Computed values

When BaSrMg4Bi4 (P-3m1) (-1.2% uniaxial strain along [1-100]) is calculated with PBE, the theoretical lowest direct band-gap energy E_dir is 0.369 eV.
When GeSiO4 (No. 30) (same cell size and shape as SnSiO4) is calculated with SCAN, the theoretical lowest direct band-gap energy E_dir is 2.021 eV.
We ran HSE06@PBE on In2GaP3 (No. 156) and found that its theoretical lowest direct band-gap energy E_dir is 1.073 eV.
We ran PBEsol on SiZr2GeO8 (No. 115) and found that its theoretical lowest direct band-gap energy E_dir is 1.502 eV.
When Li6NBr3 (No. 12) is calculated with PBE+D3(BJ), the theoretical lowest direct band-gap energy E_dir is 2.464 eV.
When KLaTi2O6 (No. 121) (+3% (001) biaxial strain, out-of-plane dimension fixed) is calculated with PBEsol, the theoretical lowest direct band-gap energy E_dir is 1.779 eV.
When alpha-quartz GeO2 (No. 154) ((0001)-plane biaxial strain: +2%) is calculated with HSE06@PBE, the theoretical lowest direct band-gap energy E_dir is 5.330 eV. In the lab, unstrained GeO2 (hexagonal, quartz type, P3121) shows a band gap of 6.6 eV.
We ran HSE06@PBE on wurtzite ZnS (No. 186) (wurtzite starting geometry) and found that its theoretical lowest direct band-gap energy E_dir is 3.378 eV. Experimentally, it has a band gap of 3.91 eV (2H, 2 K, gap at Gamma).
When AlIn2GaO6 (No. 146) (-4.5% (0001) biaxial strain, out-of-plane dimension fixed) is calculated with PBEsol, the theoretical lowest direct band-gap energy E_dir is 2.780 eV.
We ran r2SCANh+SOC on CdZnO2 (No. 115) and found that its theoretical lowest direct band-gap energy E_dir is 1.113 eV.
We ran LDA on MoSeS (No. 187) ((0001)-plane biaxial strain: +1.5%) and found that its theoretical lowest direct band-gap energy E_dir is 1.289 eV.
When Sc2AlN3 (I4/mmm) (+3% uniaxial strain along [110], other dimensions held) is calculated with r2SCAN0, the theoretical lowest direct band-gap energy E_dir is 2.576 eV.
We ran SCAN on IrSbS (No. 29) and found that its theoretical lowest direct band-gap energy E_dir is 1.679 eV.
We ran mBJ on Cd2HfZrO6 (No. 146) and found that its theoretical lowest direct band-gap energy E_dir is 4.443 eV.
When SrBaHfTiO6 (P4/mmm) is calculated with r2SCAN, the theoretical lowest direct band-gap energy E_dir is 2.488 eV.
We ran HSE06@PBE on Li2TaNbO6 (R-3) (-0.5% uniaxial strain along [11-20]) and found that its theoretical lowest direct band-gap energy E_dir is 4.938 eV.
We ran rev-vdW-DF2 on In5Al2N7 (No. 5) ((001)-plane biaxial strain: +0.8%) and found that its theoretical lowest direct band-gap energy E_dir is 0.523 eV.
We ran PBE on ZrSi7C8 (No. 156) and found that its theoretical lowest direct band-gap energy E_dir is 1.024 eV.
We ran PBE on RuAs4 (No. 14) ((100)-plane biaxial strain: -1%) (remark: doubtful: the gap is so narrow that the bands may be crossed or inverted) and found that its theoretical lowest direct band-gap energy E_dir is 0.306 eV.
When InGa7Se4S4 (No. 8) (+1% strain applied along the [010] axis) is calculated with HSE06@PBE, the theoretical lowest direct band-gap energy E_dir is 1.738 eV.
We ran GW (G0W0 from PBE) on rutile (TiO2) ((001)-plane biaxial strain: -3%) and found that its theoretical lowest direct band-gap energy E_dir is 3.260 eV. When unstrained TiO2 (rutile, P42/mnm) is measured, the smallest direct gap is 3.2 eV.
We ran HSEsol on Pb2SnTiO6 (No. 25) and found that its theoretical lowest direct band-gap energy E_dir is 3.010 eV.
When Ag2ZnSnTe4 (No. 121) is calculated with HSEsol, the theoretical lowest direct band-gap energy E_dir is 0.272 eV.
When Mg2Pb (Fm-3m) is calculated with HSE06 (remark: doubtful: the gap is so narrow that the bands may be crossed or inverted), the theoretical lowest direct band-gap energy E_dir is 0.625 eV.
When Cd3MgZn2O6 (No. 157) is calculated with LDA, the theoretical lowest direct band-gap energy E_dir is 0.275 eV.
We ran HSE06@PBE on GeSi3O8 (Cmmm) (-1.6% biaxial strain in the (001) plane) and found that its theoretical lowest direct band-gap energy E_dir is 6.152 eV.
We ran HSE06 on Hg3Zn3S5Se (No. 156) ((0001)-plane biaxial strain: +2%) and found that its theoretical lowest direct band-gap energy E_dir is 0.717 eV.
When cubic BaZrO3 (Pm-3m) (+2.4% uniaxial strain along [001]) is calculated with LDA (VWN), the theoretical lowest direct band-gap energy E_dir is 3.246 eV. When unstrained BaZrO3 (cubic perovskite, Pm-3m) is measured, the smallest direct gap is 4.86 eV (UV-visible transmittance).
We ran PBEsol on TiSiO4 (No. 3) ((001)-plane biaxial strain: -1.5%) and found that its theoretical lowest direct band-gap energy E_dir is 4.038 eV.
When Zn3STe2 (No. 8) ((010)-plane biaxial strain: -1.5%) is calculated with PBE+D3, the theoretical lowest direct band-gap energy E_dir is 0.817 eV.
We ran LDA on AlScTa2O8 (No. 3) (at 8 GPa) and found that its theoretical lowest direct band-gap energy E_dir is 3.911 eV.
When cubic CsGeBr3 (No. 221) is calculated with PBEsol0, the theoretical lowest direct band-gap energy E_dir is 2.111 eV.